{"compound": "hcp osmium", "system": "nonmagnetic calculation", "method": "DFT-r2SCAN", "formation energy [eV/atom]": 0.0}
{"compound": "orthorhombic perovskite strontium hafnium oxide", "space_group": "Pnma, No. 62", "method": "r²SCAN+rVV10", "formation energy [eV/atom]": -3.7, "measured": "formation enthalpy -1784 kJ/mol, or -3.697 eV/atom (298 K, Kubaschewski's thermochemical tables)"}
{"compound": "Cu3I2Cl", "space_group": "C2/m, No. 12", "method": "DFT-r2SCAN", "formation energy [eV/atom]": -0.3}
{"compound": "SrLu2O4 (strontium lutetium oxide)", "space_group": "Pnma, No. 62", "method": "DFT-r2SCAN", "formation energy [eV/atom]": -3.6}
{"compound": "SnSi4O(AsO4)6", "space_group": "R-3, No. 148", "method": "DFT-r2SCAN", "formation energy [eV/atom]": -1.9}
{"compound": "Rb2SrCl4", "space_group": "C2, No. 5", "method": "DFT-r2SCAN", "formation energy [eV/atom]": -2.5}
{"compound": "NaLiHf2Ge2", "space_group": "P-4m2", "method": "DFT-PBE", "formation energy [eV/atom]": -0.3}
{"compound": "LiScMg2", "space_group": "Fm-3m, No. 225", "method": "DFT-r2SCAN", "formation energy [eV/atom]": 0.1}
{"compound": "LaAlN2", "space_group": "I-42d, No. 122", "method": "DFT-r2SCAN", "formation energy [eV/atom]": -1.4}
{"compound": "LuY2Pt", "space_group": "Pnma, No. 62", "method": "DFT-r2SCAN", "formation energy [eV/atom]": -0.8}
{"compound": "BaTa2O3(AsO4)2", "space_group": "R-3m", "method": "DFT-r2SCAN", "formation energy [eV/atom]": -2.4}
{"compound": "ZrAs2O7 (zirconium pyroarsenate)", "space_group": "P2_1/c, No. 14", "method": "DFT-r2SCAN", "formation energy [eV/atom]": -2.1}